r2SCAN+rVV10 run on Ga3 N1 O3 in R-3m finished: magnetic moment = 0.00 μB per atom
r²SCAN run on N8 Ti3 Tm5 in R-3m finished: resistivity at 300 K of a square wire 8 nm wide in r2SCAN, with any correction for spin-orbit coupling = 46.2 μΩ cm, Drude lifetime of the electrons at 300 K in r2SCAN, with any correction for spin-orbit coupling = 7.3 fs, phonon-limited resistivity at 77 K by Ziman's formula in r2SCAN, with any correction for spin-orbit coupling = 2.82 μΩ cm, plasma energy in r2SCAN, with any correction for spin-orbit coupling = 4.88 eV, rise of the phonon-limited resistivity with temperature at 300 K = 0.429 % per K, ratio of the highest to the lowest resistivity by direction in r2SCAN, with any correction for spin-orbit coupling = 1.09
r²SCAN run on B4 Ni1 Sc1 in Pbam finished: volume = 8.7 Å³ per atom; vs experiment: volume 8.84 Å³/atom (diffraction)
r²SCAN run on In1 Pd2 Se3 in P-3m1 finished: root-mean-square Fermi velocity = 4.24 10⁵ m/s, plasma frequency along a = 3.22 eV, plasma frequency along b = 3.22 eV, plasma frequency along c = 2.59 eV
r²SCAN run on Nb2 O11 Sr6 in P1, (-115) facet finished: surface energy = 1.04 J/m²
r²SCAN run on post-perovskite CaPtO3 finished: magnetic moment = 0.00 μB per atom
r²SCAN run on Cs2AgAlCl6 in Fm-3m finished: magnetic moment = 0.00 μB per atom
r²SCAN run on Fe6Ga5 in C2/m, (20-1) surface finished: surface energy = 1.69 J/m²
r²SCAN run on Al1 C3 Ge3 N1 in Pm, (10-1) facet (remark: may be polar) finished: surface energy = 2.43 J/m²
r²SCAN run on Ga1 Pu2 in P63/mmc finished: shear modulus = 30 GPa, Young's modulus = 76 GPa
r2SCAN+rVV10 run on PbBiO2I in I4mm finished: volume = 22.2 Å³ per atom
r²SCAN run on Ga2BP3O12 in P63/m, (10-12) surface finished: surface energy = 0.93 J/m²
r²SCAN run on Ca1 Co1 N2 Sr1 in C2/m finished: bulk modulus = 52 GPa
r²SCAN run on Li2 Se3 Si1 in Cmc21 finished: shear modulus = 15 GPa, Young's modulus = 39 GPa
r²SCAN run on B1 Ga1 Nb4 in P4/mcc finished: formation energy = -0.47 eV per atom
r²SCAN run on MAX-phase Ti2GaC finished: shear modulus = 119.2 GPa, Young's modulus = 283 GPa